Calculated properties

Q: What does r2SCAN give for CN in No. 58?
A: The lattice constant a is 3.933 Å, the cell length b is 5.292 Å, the lattice parameter c is 2.363 Å, the mass per unit volume is 3.513 g/cc and the mean nearest-neighbour (NN) spacing is 1.426 Å.
Experiment gives it a = 3.935 Å (single crystal, synchrotron single-crystal XRD, on the paper's own axes).

Q: What does r2SCAN give for the gold niobium telluride Au3NbTe4 in No. 215?
A: The lattice constant a is 6.279 Å, the mass per unit volume is 8.010 g/cc, the mean nearest-neighbour (NN) spacing is 2.719 Å, the minimum distance from Nb to its nearest neighbors is 2.720 Å and the maximum first-shell bond length around niobium is 2.720 Å.

Q: What does HSE06 give for the lanthanum gold selenide LaAuSe2 in No. 58?
A: The lattice constant a is 6.591 Å, the cell length b is 7.591 Å, the lattice parameter c is 4.614 Å, the mass per unit volume is 7.105 g/cc, the mean nearest-neighbour (NN) spacing is 2.590 Å and the minimum distance from La to its nearest neighbors is 3.039 Å.

Task: estimate the r2SCAN result for intermetallic ZrPtPdIn in No. 44.
Answer: lattice constant a 4.664 Å, cell length b 4.659 Å, lattice parameter c 6.594 Å, mass per unit volume 11.77 g/cc, mean nearest-neighbour (NN) spacing 2.852 Å and mean Zr–neighbor distance (8 nearest neighbors) 2.855 Å

Task: estimate the r2SCAN result for the scandium indium nitride Sc3InN4 in No. 221.
Answer: lattice constant a 4.554 Å, mass per unit volume 5.376 g/cc, mean nearest-neighbour (NN) spacing 2.277 Å, minimum distance from Sc to its nearest neighbors 2.277 Å and maximum first-shell bond length around scandium 2.277 Å

Task: estimate the r2SCAN result for Ga2NAs in No. 160 (12 GPa).
Answer: lattice constant a 3.465 Å, lattice parameter c 17.52 Å, mass per unit volume 6.245 g/cc, mean nearest-neighbour (NN) spacing 2.038 Å, minimum distance from As to its nearest neighbors 2.274 Å and maximum first-shell bond length around arsenic 2.360 Å

Q: What does r2SCAN give for intermetallic Ta2V in No. 129?
A: The lattice constant a is 3.210 Å, the lattice parameter c is 9.642 Å, the mass per unit volume is 13.80 g/cc, the mean nearest-neighbour (NN) spacing is 2.748 Å and the mean Ta–neighbor distance (14 nearest neighbors) is 2.999 Å.

Task: estimate the r2SCAN result for intermetallic CoCuPd8 in No. 65 (9 GPa).
Answer: lattice constant a 3.856 Å, cell length b 18.42 Å, lattice parameter c 3.856 Å, mass per unit volume 11.81 g/cc, mean nearest-neighbour (NN) spacing 2.626 Å and minimum distance from Pd to its nearest neighbors 2.558 Å

Q: What does PBEsol give for the gadolinium lanthanum oxide GdLaO2 in No. 12?
A: The lattice constant a is 6.045 Å, the cell length b is 3.484 Å, the lattice parameter c is 6.151 Å, the mass per unit volume is 8.902 g/cc, the mean nearest-neighbour (NN) spacing is 2.432 Å and the mean O–neighbor distance (6 nearest neighbors) is 2.488 Å.

Task: estimate the HSE06 result for Sn3Si2Ge in Imm2 (-0.5% biaxial strain in the (001) plane).
Answer: lattice constant a 4.253 Å, cell length b 12.67 Å, lattice parameter c 6.076 Å, mass per unit volume 4.919 g/cc, mean nearest-neighbour (NN) spacing 2.508 Å and minimum distance from Si to its nearest neighbors 2.405 Å

Task: estimate the r2SCAN result for Sc3GeSe2 in No. 71.
Answer: lattice constant a 3.876 Å, cell length b 5.465 Å, lattice parameter c 11.70 Å, mass per unit volume 4.897 g/cc, mean nearest-neighbour (NN) spacing 2.704 Å and minimum distance from Se to its nearest neighbors 2.736 Å

Task: estimate the r2SCAN result for Zn5S4Te in No. 119.
Answer: lattice constant a 3.930 Å, lattice parameter c 27.46 Å, mass per unit volume 4.563 g/cc and mean nearest-neighbour (NN) spacing 2.377 Å

Task: estimate the r2SCAN result for intermetallic V3Mo3Ni2 in No. 155.
Answer: lattice constant a 6.720 Å, lattice parameter c 8.258 Å, mass per unit volume 8.608 g/cc and mean nearest-neighbour (NN) spacing 2.434 Å

Task: estimate the HSE06 result for Rb2TeO3 in P321.
Answer: lattice constant a 6.566 Å, lattice parameter c 7.593 Å, mass per unit volume 4.060 g/cc, mean nearest-neighbour (NN) spacing 2.216 Å, minimum distance from Rb to its nearest neighbors 2.857 Å and maximum first-shell bond length around rubidium 3.224 Å

Task: estimate the r2SCAN result for Al4GaSbAs4 in No. 44 (6 GPa).
Answer: lattice constant a 3.988 Å, cell length b 19.93 Å, lattice parameter c 5.622 Å, mass per unit volume 4.454 g/cc and mean nearest-neighbour (NN) spacing 2.418 Å

Task: estimate the rVV10 result for CaGe3S4 in Pm (+1.2% biaxial strain in the (010) plane).
Answer: lattice constant a 4.130 Å, cell length b 3.864 Å, lattice parameter c 11.46 Å, mass per unit volume 3.509 g/cc, mean nearest-neighbour (NN) spacing 2.576 Å and minimum distance from Ge to its nearest neighbors 2.525 Å

Task: estimate the r2SCAN result for famatinite Cu3SbS4.
Answer: lattice constant a 5.370 Å, lattice parameter c 10.74 Å, mass per unit volume 4.723 g/cc, mean nearest-neighbour (NN) spacing 2.307 Å, minimum distance from Cu to its nearest neighbors 2.287 Å and maximum first-shell bond length around copper 2.297 Å
When Cu3SbS4 (I-42m) is measured, a = 5.38, c = 10.76 Å (famatinite) and the density is 4.687 g/cm³ (famatinite, 299 K, X-ray density).

Q: What does r2SCAN give for Sc3As2S in No. 71?
A: The lattice constant a is 3.811 Å, the cell length b is 5.394 Å, the lattice parameter c is 11.44 Å, the mass per unit volume is 4.475 g/cc, the mean nearest-neighbour (NN) spacing is 2.694 Å and the minimum distance from Sc to its nearest neighbors is 2.692 Å.

Q: What does r2SCAN give for intermetallic Rh2Pt in No. 71?
A: The lattice constant a is 2.721 Å, the cell length b is 3.844 Å, the lattice parameter c is 8.167 Å, the mass per unit volume is 15.59 g/cc and the mean nearest-neighbour (NN) spacing is 2.705 Å.

Q: What does r2SCAN give for BaSrZn2SiSn in No. 156?
A: The lattice constant a is 4.480 Å, the lattice parameter c is 9.568 Å, the mass per unit volume is 5.018 g/cc and the mean nearest-neighbour (NN) spacing is 2.871 Å.

Q: What does r2SCAN give for Al2In3P3As2 in No. 160?
A: The lattice constant a is 4.108 Å, the lattice parameter c is 50.48 Å, the mass per unit volume is 4.330 g/cc and the mean nearest-neighbour (NN) spacing is 2.484 Å.

Q: What does r2SCAN give for IrAsO4 in No. 109?
A: The lattice constant a is 6.388 Å, the lattice parameter c is 6.037 Å, the mass per unit volume is 8.928 g/cc, the mean nearest-neighbour (NN) spacing is 1.871 Å and the mean As–neighbor distance (6 nearest neighbors) is 1.896 Å.

Task: estimate the rVV10 result for the zinc tungsten selenide ZnWSe4 in No. 15.
Answer: lattice constant a 7.905 Å, cell length b 17.44 Å, lattice parameter c 5.879 Å, mass per unit volume 6.032 g/cc, mean nearest-neighbour (NN) spacing 2.452 Å and interaxial angle β in the conventional cell 129.8 °

Task: estimate the r2SCAN result for the cesium rubidium gold bromide Cs2Rb2AuBr3 in No. 65.
Answer: lattice constant a 10.08 Å, cell length b 14.33 Å, lattice parameter c 5.030 Å, mass per unit volume 3.991 g/cc, mean nearest-neighbour (NN) spacing 3.553 Å and mean Br–neighbor distance (6 nearest neighbors) 3.567 Å